evGW@r2SCAN predicts that CdHg₂ZnS₄ (space group Cm) has a theoretical direct band gap of 1.378 eV.

r²SCAN predicts that Sr₂NCl (space group R3̄m) has a mean atomic volume of 23.0 Å³/atom. Measurements on it find a volume of 22.81 Å³/atom (diffraction).

r2SCAN+D3(BJ)-ATM gives KAg₃TiSe₄ (space group P4̄3m) a ΔEf of -0.77 eV/atom.

HSE06 gives In2AlSb3 (space group P3m1) a theoretical direct band gap of 0.792 eV.

r²SCAN predicts that Ba6SrCa2Zn3 (space group Cmm2) (-1.5% biaxial strain in the (001) plane) has a first-shell Ca bond distance (max.) of 3.270 Å and a strain component in the direction normal to (001) of 0.834 %.

HSE06 predicts that CdMg₃STe₃ (space group R3m) has a me* of 0.20 m0.

r²SCAN predicts that Ca₃PtO₄ (space group I4/mmm) has a me* of 0.82 m0.

HSEsol predicts that VZn₃Ga₃ (space group R3̄m) has a D(E) averaged from about 0.2 eV below to about 0.2 eV above EF of 0.223 states/eV per atom.

PBEsol predicts that SnHfO₃ (space group R3m) (R3c symmetry prior to optimization) has a mean atomic volume of 14.2 Å³/atom.

r²SCAN predicts that D03-ordered Fe₃Al (+2.4% (111) biaxial strain) has a lowest q = 0 optical phonon frequency ν_opt (minus sign if imaginary) of 180.8 cm⁻¹.

r2SCAN+D3(BJ) predicts that HfW₂O₈ (space group P3̄m1) (+1.6% (0001) biaxial strain) (remark: doubtful: it relaxed to a cell whose proportions differ from the given one's by over 8%; without LO-TO splitting) has a maximum zone-center phonon frequency (no LO-TO splitting) of 1047 cm⁻¹.

r²SCAN predicts that CaNb₂Ir₂ (space group I4/mmm) has a lattice constant a of 4.459 Å, a c-axis length of 10.36 Å, a density of 9.842 g/cm³ and a mean nearest-neighbor separation of 2.744 Å.